Calculated properties

Crystal & Symmetry & Case & Method & Remark & Result & observed \\
\hline
cubic RuFeCoGa & F-43m, no. 216 & zinc substitutional on cobalt, dopant: Zn, 25% & rSCAN & - & D(E) averaged from about 0.4 eV below to about 0.4 eV above EF 0.365 states/eV per atom; spin polarization P close to the Fermi level 1.28 %; net spin magnetic moment per cell 17.73 Bohr magnetons; max. atomic spin moment ms 3.032 Bohr magnetons & - \\
trigonal La2Ir(10-10) slab & P-3m1, no. 164 & 7.3 Å thin film & MGGAC & - & D(E) averaged from about 0.2 eV below to about 0.2 eV above EF 1.240 states/eV per atom & - \\
trigonal Ba3RuCu2O9 & P-3m1, no. 164 & - & r2SCAN meta-GGA & - & D(E) averaged from about 0.4 eV below to about 0.4 eV above EF 0.408 states/eV per atom; spin polarization P close to the Fermi level 57.27 %; max. atomic spin moment ms 0.911 Bohr magnetons & - \\
ε-FeSi & P213 & In substituting for Fe, 1 in 16 & r2SCAN meta-GGA & doubtful: the moment doesn't fit the electron count, so bands are partly filled on this k-mesh & net spin magnetic moment per cell 11.45 Bohr magnetons; max. atomic spin moment ms 1.568 Bohr magnetons & - \\
tetragonal ZrNb3C2N2 & P4/mmm, no. 123 & - & r2SCAN meta-GGA & - & D(E) averaged from about 0.2 eV below to about 0.2 eV above EF 0.396 states/eV per atom & - \\
tetragonal NbMo4(100) slab & I4/m, no. 87 & 3.5 Å thin film & HISS & - & work function φ 4.25 eV & - \\
MgPtIn & I4mm & (110) surface, 14.7 Å film & mBEEF & - & work function φ 4.39 eV & - \\
Cs2PdTeO6 & P-3m1 & (11-20) surface, 6.4 Å film & r2SCAN meta-GGA & - & EA 3.58 eV & - \\
CaNb3O6 & Immm & Se substituting for O (site 3 of 3), 1 in 24 & DFT-LDA & - & D(E) averaged from about 0.4 eV below to about 0.4 eV above EF 0.348 states/eV per atom & - \\
La3Mn2N5 & Immm & (100) surface, 3.6 Å film & HSE06 hybrid DFT & not the ground state & IP 1.87 eV & - \\
triclinic ZnFePO5 & P-1, no. 2 & - & DFT (PBEsol) & - & unit-cell parameter a 5.455 Å; lattice constant b 5.459 Å; unit-cell parameter c 6.888 Å & - \\
BaZnGa & P63/mmc & Sr substituting for Ba, 1 in 8 & r2SCAN+D4 & - & ΔE_sub -0.04 eV & - \\
rhombohedral La8P3NTe4 & R-3m, no. 166 & neutral lanthanum interstitial, supercell size: 32 atoms & DFT (PBEsol) & - & D(E) averaged from about 0.4 eV below to about 0.4 eV above EF 0.449 states/eV per atom & - \\
monoclinic ZnN2H4Te & P21, no. 4 & - & r2SCAN meta-GGA & - & calculated largest energy gap near the Fermi level 2.762 eV; calculated electronic gap between occupied and empty levels 2.762 eV & - \\
Cs4Au4I3Br9 & Amm2 & - & PET-MAD-S 1.6 (machine-learned potential) & - & V/N 36.6 Å^3/atom & - \\
monoclinic copper germanium telluride (Cu2GeTe3) & Cc, no. 9 & neutral hydrogen interstitial defect, vs. pure elements, 36 atoms/cell & PET-OMat-S (machine-learned potential) & - & formation energy 1.08 eV & - \\
trigonal ZrSnS2Se2 & P-3m1, no. 164 & antimony substitutional on tin, 1 out of 4 & r2SCAN+rVV10 & doubtful: the moment doesn't fit the electron count, so bands are partly filled on this k-mesh & net spin magnetic moment per cell 0.556 Bohr magnetons; max. atomic spin moment ms 0.090 Bohr magnetons & - \\
tetragonal Ba3Pd4Au4 & I-42m, no. 121 & neutral gold monovacancy, supercell size: 33 atoms & DFT (PBEsol) & - & D(E) averaged from about 0.4 eV below to about 0.4 eV above EF 0.270 states/eV per atom & - \\
C40 tungsten disilicide & - & antimony substitutional on silicon, 1 out of 18 & HSE06 hybrid DFT & doubtful: it includes the strain energy of another functional's geometry & ΔE_sub 3.61 eV & - \\
CaSi3 & I4/mmm & - & r2SCAN meta-GGA & - & unit-cell parameter a 7.219 Å; unit-cell parameter c 11.38 Å & - \\
monoclinic BVO (BiVO4) & C2, no. 5 & (100) surface, 9.5 Å thin film & HSE06 hybrid DFT & - & EA 4.36 eV & - \\
orthorhombic K8BC7 & C222, no. 21 & near pair & DFT (PBEsol) & - & net spin magnetic moment per cell 2 Bohr magnetons; max. atomic spin moment ms 0.291 Bohr magnetons; energy of the pair relative to the two isolated defects -0.799 eV & - \\
hexagonal Y3CuAl5(10-10) slab & P-62m, no. 189 & 18.1 Å thin film & HSE06 hybrid DFT & doubtful: it includes the strain energy of another functional's geometry & surface energy 1.36 J/m2 & - \\
YbB2 & P6/mmm & - & r2SCAN meta-GGA & - & unit-cell parameter a 3.228 Å; unit-cell parameter c 3.837 Å & a = 3.25, c = 3.732 Å (diffraction) \\